First-principles data

trigonal HgCd2S2Se in P3m1, No. 156 ((0001) biaxial strain, ε = -0.8%) was studied in PBE+D3, where its theoretical band gap equals 0.2 eV.
Within HSE06@PBE, an isolated sheet of SnGeBi4Se4Te4 (remark: doubtful: the step to a band edge, which was taken from another method's bands, may not hold here) is found to have an ionization potential of 4.9 eV.
Within PET-OMAD-S (machine-learned potential), orthorhombic TiTaSiGe in Pmm2, No. 25 ((010) biaxial strain, ε = -0.8%) is found to have a volume of 15 Å³ per atom.
columbium (Nb) was studied in PBE+SOC, where its density of states within about 0.2 eV of the Fermi level equals 1.498 states/eV per atom and its mean Fermi velocity equals 5.660 10⁵ m/s.
tetragonal cupric selenide (CuSe) in P4/nmm, No. 129 ((001) in-plane biaxial strain of +2.4%, no out-of-plane cell relaxation) was studied in LDA (remark: without LO-TO splitting), where its highest zone-center phonon frequency equals 238 cm⁻¹. In the lab, unstrained CuSe (hexagonal CuSe, P63/mmc) shows a highest zone-centre phonon of 262 cm⁻¹ (powder, micro-Raman spectroscopy).
Within PBE+U, monoclinic BaScNiF7 in C2/c, No. 15 is found to have a largest spin moment on one atom of 1.840 μB.
Within PBE, trigonal VCo2 in P-3m1, No. 164 (with the lattice vectors of VCr2) is found to have a density of states at the Fermi level of 1.401 states/eV per atom, a mean Fermi velocity of 2.044 10⁵ m/s, a spin polarisation near the Fermi level of -25.19 % and a largest spin moment on one atom of 1.090 μB.
Within PBE, Ag2IBr in P4/mmm is found to have a density of 6.755 g/cm³, a mean distance to the nearest neighbour of 3.211 Å, a lattice constant a of 3.743 Å, a lattice constant c of 7.412 Å and a mean distance from the Ag site to its 14 nearest neighbours of 3.446 Å.
Within MACE-MPA-0+D3(BJ) (machine-learned potential), monoclinic CdSn5O6 in Cm, No. 8 (uniaxially strained by +1.5% along [100]) is found to have an energy relative to the unstrained cell of 0.868 meV/atom and a uniaxial stress, positive in tension of 0.989 GPa.
tetragonal GeSi5 in I-4m2, No. 119 was studied in Tersoff (force field) (remark: without LO-TO splitting), where its highest zone-center phonon frequency equals 525 cm⁻¹.
trigonal Sn3GeSi2 in P3m1, No. 156 ((10-10) biaxial strain, ε = -0.5%) was studied in SevenNet-l3i5 (machine-learned potential), where its energy relative to the unstrained cell equals 0.397 meV/atom and its mean in-plane stress, positive in tension equals -0.447 GPa.
InGa2Bi3 in P3m1 was studied in LDA, where its theoretical band gap equals 0.0 eV.